We ran LDA on K1 O6 Sn2 Y1 (No. 38) (at 5 GPa) and found that its mean atomic volume is 12 Å^3/atom.
When Co1 Cr3 Ge4 Pr2 (No. 115) is calculated with PBE, the mean atomic volume is 18 Å^3/atom.
We ran SevenNet-0 (machine-learned potential) on GeSi2N4 (P21/m) and found that its mean atomic volume is 11 Å^3/atom.
We ran PBE on Ge1 Si3 (No. 115) (-4.5% biaxial strain in the (001) plane) and found that its mean atomic volume is 20 Å^3/atom.
When zinc-blende SnGe (at 4 GPa) is calculated with PBE, the mean atomic volume is 28 Å^3/atom.
We ran vdW-DF-cx on Mg1 O2 Zn1 (No. 123) (-0.8% uniaxial strain along [110]) and found that its mean atomic volume is 10 Å^3/atom.
We ran AM05 on Rh1 Ru1 (No. 5) (at 12 GPa) and found that its mean atomic volume is 13 Å^3/atom.
When Cu1 O1 Rb1 (No. 139) is calculated with r2SCAN, the mean atomic volume is 22 Å^3/atom. When it is measured, the volume is 22.04 Å³/atom (diffraction).
We ran PBE+SOC on I1 Tl1 (No. 225) and found that its mean atomic volume is 45 Å^3/atom. As measured, I1 Tl1 (Pm-3m) has a volume of 36.99 Å³/atom (diffraction).
When TiWO5 (I4mm) (at 9 GPa) is calculated with PBE, the mean atomic volume is 17 Å^3/atom.
We ran PBE on Pt8GeSi3 (P2/m) and found that its mean atomic volume is 16 Å^3/atom.
We ran PBE on Pb1 Se1 Sn1 Te1 (No. 123) (+1% uniaxial strain along [110]) and found that its mean atomic volume is 32 Å^3/atom.
We ran r2SCAN on Cd1 Hg2 Mg1 Te4 (No. 25) (-0.75% uniaxial strain along [001]) and found that its mean atomic volume is 35 Å^3/atom.
When Mo3 Ru5 (No. 25) (-1.5% biaxial strain in the (001) plane) is calculated with PET-OMat-S (machine-learned potential), the mean atomic volume is 14 Å^3/atom.
When Li2TaNbO6 (R-3) is calculated with SevenNet-l3i5 (machine-learned potential), the mean atomic volume is 11 Å^3/atom.
When As2 Ge1 Mg1 (No. 156) is calculated with LDA, the mean atomic volume is 25 Å^3/atom.